Computed values

1. AlCCrTi (#164), (0001) in-plane biaxial strain of +1%: PBEsol calculated bandgap 0.00 eV
2. fcc cobalt: PBE density of electronic states g(E) within roughly 0.2 eV on either side of the Fermi level 1.134 states/eV per atom, average electron speed at the Fermi level 3.807 10⁵ m/s, spin polarization P close to the Fermi level -73.55 %, max. atomic spin moment m_s 1.682 Bohr magnetons [experiment: Co (cubic close-packed (fcc), nanocrystalline, Fm-3m): ordered moment 1.8 μB (film, 21.6 nm, for Co, 300 K, SQUID magnetometry)]
3. AsFe2Li2P (#99), (110) in-plane biaxial strain of +2%: PBEsol density of electronic states g(E) within roughly 0.2 eV on either side of the Fermi level 0.570 states/eV per atom, elastic strain energy 5.579 meV/atom, mean in-plane stress (negative in compression) 3.231 GPa
4. c-boron phosphide: PBE+D3 static dielectric constant ε_0 9.3 [experiment: static permittivity 11]
5. C2SiTi (#156): PBEsol calculated E_g^dir 1.037 eV
6. AlB2N3 (#42), under 3 GPa: r2SCAN+rVV10 a 5.997 Å, unit cell dimension b 8.117 Å, unit-cell edge length c 4.649 Å, calculated density 2.660 g cm⁻³, average nearest-neighbor distance 1.506 Å, smallest first-neighbour distance of aluminum 1.777 Å
7. gallium oxide (#160), lattice parameters set to Al2O3 values: SevenNet-0 (machine-learned potential) (remark: without LO-TO splitting) highest optical phonon frequency at Γ 816 cm⁻¹ [experiment: unstrained Ga2O3 (β, C2/m): highest zone-centre phonon 766.7 cm⁻¹ (298 K, Ag(10), highest Raman-active mode)]
8. rock-salt MgS (Fm-3m): PBE G_Hill 52.25 GPa, Hill-averaged Young's modulus 127.2 GPa, elastic tensor component C11 140.7 GPa, elastic tensor component C12 41.88 GPa, elastic tensor component C44 54.23 GPa
9. aluminum tantalate (#115): GW (G0W0 from PBE) calculated E_g^dir 4.710 eV
10. HZO (#7), under 5 GPa: HSE03 calculated bandgap 5.34 eV
11. tin dioxide (#137): CHGNet 0.3.0 (machine-learned potential) V/N 11.9 A^3/atom [experiment: SnO2 (P42/mnm): volume 11.92 Å³/atom (diffraction)]
12. CoNiRu (#156), (0001) in-plane biaxial strain of +3%: PBEsol ε_⊥ (normal to the (0001) plane) -1.673 %